First-principles data

h-ScN
functional: PBEsol
remark: doubtful
ε(0): 34.6
measured: ScN (Fm-3m): static permittivity = 29.5 (film, spectroscopic ellipsometry)

Hf2ZrC2N [P3m1], +1.2% (0001) biaxial strain
functional: RPBE
density of states within about 0.2 eV of the Fermi energy: 0.171 states/eV per atom

ordered Ge0.4Si0.6 [Imm2]
functional: HSE03
theoretical minimum direct band gap: 0.818 eV

Ca2RuO4 [Cmce]
functional: r2SCAN
cell volume per atom: 12.5 Å3/atom
measured: Ca2RuO4 (Pbca): volume = 12.69 Å³/atom (diffraction)

Zn3Bi2S2Cl8 [C2/m]
functional: LDA
cell volume per atom: 21.8 Å3/atom

GeSi2 [P3m1]
functional: PET-OMat-S (machine-learned potential)
elastic constant C44: 50.60 GPa

InGaAs2N4 [P3m1]
functional: PBEsol
density of states within about 0.2 eV of the Fermi energy: 0.130 states/eV per atom

BiTeCl [P63mc], +2% (0001) biaxial strain
functional: revPBE+D3(BJ)
theoretical energy band gap: 1.03 eV
measured: BiTeCl (P63mc): band gap = 0.77 eV (an absorption edge that doping may raise slightly, at 5 K, by infrared transmission, on thin flakes)

ordered PbSe0.125Te0.875 [C2/m], uniaxial strain ∥ [010]: +1.6%
functional: LDA
theoretical energy band gap: 0.36 eV

LaNiGa2 [Cmmm], +2.25% (001) biaxial strain
functional: LDA
maximum first-shell bond length around nickel: 2.535 angstrom
out-of-plane strain ε⊥ for the (001) orientation: -1.750 %

tetradymite-type Sb2SeTe2, +3% axial strain along [11-20] at fixed cross-section
functional: PBE+D3(BJ)
remark: without LO-TO splitting
highest-frequency Γ mode without LO–TO splitting: 175 cm^-1
measured: unstrained Sb2SeTe2 (rhombohedral tetradymite-type, R-3m): highest zone-centre phonon = 168 cm⁻¹ (300 K, polarised micro-Raman)

GaAl2Sb3 [Imm2]
functional: PBE
min. optical phonon freq. at Γ (imag. as negative): 59.40 cm^-1

AgCu2Al3 [Fmm2], +1.6% (001) biaxial strain
functional: EAM (force field)
strain energy: 2.140 meV atom⁻¹
direction-averaged in-plane stress σip (positive for tension): 1.306 GPa

Ta2TiSi6 [C222], uniaxial strain ∥ [010]: -3%
functional: r2SCAN
density of states within about 0.2 eV of the Fermi energy: 0.212 states/eV per atom

LaCo3Si2 [P6/mmm]
functional: LAK
remark: doubtful
density of states within about 0.2 eV of the Fermi energy: 0.402 states/eV per atom

GeSe, 2D sheet, +1% in-plane uniaxial strain perpendicular to the shortest lattice vector
functional: HSE06
theoretical minimum direct band gap: 1.305 eV

Ta2VO6 [Cmmm]
functional: PET-OMat-S (machine-learned potential)
min. optical phonon freq. at Γ (imag. as negative): 38.12 cm^-1

Al3Sb2As [P3m1]
functional: PBEsol
E_form: -0.18 eV per atom

ordered AgAsS1.5Te1.5 [Cm]
functional: MACE-MPA-0 (machine-learned potential)
min. optical phonon freq. at Γ (imag. as negative): 13.09 cm^-1

Cs3YV2O8 [P-3m1]
functional: PBE+U
cell length a: 6.166 angstrom
cell length c: 8.487 angstrom

In2GaP3 [Cm]
functional: PBE
remark: doubtful: it includes the strain energy of another functional's geometry
E_form: -0.30 eV per atom

CdSnHg2Se4 [Pmmm], -4.5% (001) biaxial strain
functional: PBEsol
cell volume per atom: 22.6 Å3/atom

BiSbO4 [Cmmm], +0.8% uniaxial strain along [001]
functional: PBE+D3
cell volume per atom: 14.9 Å3/atom
measured: unstrained BiSbO4 (C2/c): volume = 12.86 Å³/atom (293 K, diffraction)

PbSO4 [Pmn21]
functional: r2SCAN+rVV10
remark: doubtful
electron effective mass m*: 1.18 m₀

NbMo2 [P-3m1], +2.4% (0001) biaxial strain
functional: PET-OMAD-S (machine-learned potential)
cell volume per atom: 16.3 Å3/atom

LaAgSTe [P21/c], -1.6% (010) biaxial strain
functional: LDA
cell volume per atom: 23.6 Å3/atom

Na4AgCoO4 [Pmn21]
functional: PBE+U
cell length a: 7.227 angstrom
cell parameter along the b axis: 6.756 angstrom
cell length c: 6.119 angstrom

NiCu7 [Cmmm], at a pressure of 16 GPa
functional: LDA
density of states within about 0.2 eV of the Fermi energy: 0.353 states/eV per atom

HfSiC2 [R3m]
functional: PBE
cell volume per atom: 13.4 Å3/atom

GeSSe, 2D sheet
functional: SCAN
remark: doubtful
electron affinity (EA): 5.98 eV

ZrSe2 [P42/nmc]
functional: GW (G₀W₀@PBE)
theoretical minimum direct band gap: 0.962 eV
measured: ZrSe2 (P-3m1): smallest direct gap = 1.61 eV

BiSbSe3 [R3m]
functional: PBE+D3
E_form: -0.33 eV per atom